First-principles data

| crystal | symmetry | case | functional | remark | result | experiment |
|---|---|---|---|---|---|---|
| ScH2 | Fm-3m | on the lattice of LuH2 | DFT-PBE | - | density of states within about 0.2 eV of the Fermi level 0.286 states/eV per atom; mean Fermi velocity 4.863 10⁵ m/s | - |
| lutetium nickel borocarbide (LuNi2B2C) | I4/mmm, #139 | - | DFT-PBE | - | density of states within about 0.2 eV of the Fermi level 0.503 states/eV per atom | - |
| C3Hf2Ta | P-3m1, #164 | - | DFT-PBE | - | density of states within about 0.2 eV of the Fermi level 0.222 states/eV per atom | - |
| cubic Laves phase Al2Ca | - | - | LAK | - | density of states within about 0.2 eV of the Fermi level 0.420 states/eV per atom | - |
| C54-titanium disilicide | - | at 4 GPa | DFT-PBEsol | - | density of states within about 0.2 eV of the Fermi level 0.360 states/eV per atom; shear modulus (Hill average) 127.4 GPa; Young's modulus (Hill average) 305.9 GPa; Poisson's ratio (Hill average) 0.200; longitudinal speed of sound in a polycrystal 8.912 km/s; transverse speed of sound in a polycrystal 5.456 km/s | TiSi2 (Fddd) at ambient pressure: shear modulus = 116.9 GPa (single crystal, Hill average of Nakamura's measured elastic constants), Young's modulus = 260 GPa, Poisson's ratio = 0.188 (single crystal, Hill average of Nakamura's measured elastic constants), longitudinal speed of sound = 8.629 km/s (single crystal, Hill average of Nakamura's measured single-crystal elastic constants), transverse speed of sound = 5.345 km/s (single crystal, Hill average of Nakamura's measured single-crystal elastic constants) |
| OsO2 | P42/mnm | -3% biaxial strain in the (110) plane | DFT-PBEsol | - | density of states within about 0.2 eV of the Fermi level 0.529 states/eV per atom; Drude plasma energy (mean over directions) 3.731 eV; resistivity times mean free path, ρλ (mean over directions) 12.49 10⁻¹⁶ Ω m²; energy relative to the unstrained cell 51.21 meV/atom; mean in-plane stress, positive in tension -27.39 GPa | - |
| infinite-layer CaCuO2 | - | - | DFT-PBE | - | density of states within about 0.2 eV of the Fermi level 0.174 states/eV per atom; mean Fermi velocity 6.727 10⁵ m/s; Drude plasma energy (mean over directions) 4.192 eV; Drude plasma energy (in the basal plane) 5.117 eV; Drude plasma energy (along c) 0.583 eV; resistivity times mean free path, ρλ (mean over directions) 18.93 10⁻¹⁶ Ω m² | - |
| AgNiSn2 | P-3m1, #164 | - | DFT-PBEsol | - | density of states within about 0.2 eV of the Fermi level 0.411 states/eV per atom; mean Fermi velocity 7.979 10⁵ m/s; shear modulus (Hill average) 37.74 GPa; Young's modulus (Hill average) 100.2 GPa; elastic constant C11 138.3 GPa; elastic constant C12 80.01 GPa | - |
| antiperovskite CCdNi3 | - | - | DFT-r2SCAN | - | density of states within about 0.2 eV of the Fermi level 0.782 states/eV per atom | - |
| AlB2-type yttrium diboride | - | - | rSCAN | - | density of states within about 0.2 eV of the Fermi level 0.287 states/eV per atom; mean Fermi velocity 6.466 10⁵ m/s | - |
| CuPdSbSn | P3m1, #156 | on the lattice of PdAuSnSb | WC | - | density of states within about 0.2 eV of the Fermi level 0.418 states/eV per atom; mean Fermi velocity 8.449 10⁵ m/s | - |
| C15 HfW2 | Fd-3m, #227 | - | DFT-PBEsol | - | density of states within about 0.2 eV of the Fermi level 0.415 states/eV per atom; Drude plasma energy (mean over directions) 4.738 eV; resistivity times mean free path, ρλ (mean over directions) 14.58 10⁻¹⁶ Ω m² | - |
| A15 Nb3Sn | Pm-3n | - | DFT-r2SCAN | - | density of states within about 0.2 eV of the Fermi level 1.388 states/eV per atom | - |
| Pt2Si | I4/mmm | at 4 GPa | DFT-PBE | - | density of states within about 0.2 eV of the Fermi level 0.248 states/eV per atom; mean Fermi velocity 10.55 10⁵ m/s | - |
| nickeline (NiAs) | P63/mmc | at 2 GPa | DFT-r2SCAN | - | density of states within about 0.2 eV of the Fermi level 0.466 states/eV per atom; mean Fermi velocity 6.600 10⁵ m/s | - |
| fcc platinum | - | - | DFT (LDA) | - | density of states within about 0.2 eV of the Fermi level 1.749 states/eV per atom; mean Fermi velocity 4.436 10⁵ m/s | - |
| MoNW | R3m, #160 | - | DFT-PBE | - | density of states within about 0.2 eV of the Fermi level 0.564 states/eV per atom; mean Fermi velocity 3.888 10⁵ m/s | - |
| CoTi3 | P4/mmm, #123 | - | WC | - | density of states within about 0.2 eV of the Fermi level 1.188 states/eV per atom; mean Fermi velocity 2.311 10⁵ m/s; spin polarisation near the Fermi level -5.10 %; largest spin moment on one atom 0.376 μB | - |
| Al2CuIr | P-6m2, #187 | on the lattice of AgCuAl2 | DFT-PBEsol | - | density of states within about 0.2 eV of the Fermi level 0.546 states/eV per atom | - |
| TiRu2Ga | P4/mmm | - | DFT-PBEsol | - | density of states within about 0.2 eV of the Fermi level 0.605 states/eV per atom; mean Fermi velocity 3.953 10⁵ m/s; shear modulus (Hill average) 99.34 GPa; Young's modulus (Hill average) 261.1 GPa; elastic constant C11 352.3 GPa; elastic constant C12 179.0 GPa | - |
| D022 vanadium trialuminide | - | at 3 GPa | DFT-PBEsol | doubtful | density of states within about 0.2 eV of the Fermi level 0.197 states/eV per atom | - |
| C2TiV | P-4m2, #115 | - | DFT-PBEsol | - | density of states within about 0.2 eV of the Fermi level 0.488 states/eV per atom; mean Fermi velocity 3.786 10⁵ m/s; shear modulus (Hill average) 61.65 GPa; Young's modulus (Hill average) 167.5 GPa; elastic constant C11 287.9 GPa; elastic constant C12 142.4 GPa | - |
| AgCNi3 | Pm-3m, #221 | on the lattice of MgCNi3 | DFT-r2SCAN | - | density of states within about 0.2 eV of the Fermi level 0.589 states/eV per atom; spin polarisation near the Fermi level 30.32 %; largest spin moment on one atom 0.267 μB | - |
| C2Hf2NNb | I4mm, #107 | - | DFT (LDA) | - | density of states within about 0.2 eV of the Fermi level 0.288 states/eV per atom | - |
| TiFe | Pm-3m | - | DFT-PBEsol | - | density of states within about 0.2 eV of the Fermi level 0.312 states/eV per atom; mean Fermi velocity 4.043 10⁵ m/s; shear modulus (Hill average) 101.7 GPa; Young's modulus (Hill average) 262.9 GPa; elastic constant C11 416.5 GPa; elastic constant C12 107.6 GPa | C11 = 310 GPa (B2 (CsCl type), ultrasonic resonance and velocity), C12 = 86 GPa (B2 (CsCl type), ultrasonic resonance and velocity) |
| ZnSe | P63/mmc | - | DFT-r2SCAN | - | density of states within about 0.2 eV of the Fermi level 0.076 states/eV per atom; energy relative to the zinc blende structure 340.7 meV/atom | - |
| Ru2W | I4/mmm, #139 | - | DFT-PBE | - | density of states within about 0.2 eV of the Fermi level 1.271 states/eV per atom; mean Fermi velocity 4.130 10⁵ m/s | - |
| YAg2Cd | Fm-3m | - | DFT (LDA) | - | density of states within about 0.2 eV of the Fermi level 0.645 states/eV per atom; mean Fermi velocity 5.289 10⁵ m/s | - |
| alpha-aluminium | - | -0.5% biaxial strain in the (110) plane | DFT-PBE | - | density of states within about 0.2 eV of the Fermi level 0.405 states/eV per atom; mean Fermi velocity 14.29 10⁵ m/s; Drude plasma energy (mean over directions) 12.42 eV; resistivity times mean free path, ρλ (mean over directions) 5.048 10⁻¹⁶ Ω m² | unstrained Al (Fm-3m): plasma energy = 14.76 eV (Drude parameter), product of resistivity and mean free path = 7.6 10⁻¹⁶ Ω m² (single crystal, by Fuchs' model, residual resistivity against thickness) |
| N4Nb3V | P-6m2, #187 | on the lattice of VW3N4 | DFT-PBEsol | - | density of states within about 0.2 eV of the Fermi level 0.128 states/eV per atom | - |
| titanium (Ti) | Fm-3m, #225 | - | DFT-r2SCAN | - | density of states within about 0.2 eV of the Fermi level 1.570 states/eV per atom; mean Fermi velocity 3.473 10⁵ m/s; Drude plasma energy (mean over directions) 5.650 eV; resistivity times mean free path, ρλ (mean over directions) 5.930 10⁻¹⁶ Ω m²; energy relative to the hcp structure 71.07 meV/atom | Ti (P63/mmc): plasma energy = 2.52 eV (Drude fit by eye to infrared optical constants) |
| GaHPbSi | P3m1, #156 | - | DFT-PBEsol | - | density of states within about 0.2 eV of the Fermi level 0.152 states/eV per atom; mean Fermi velocity 6.400 10⁵ m/s | - |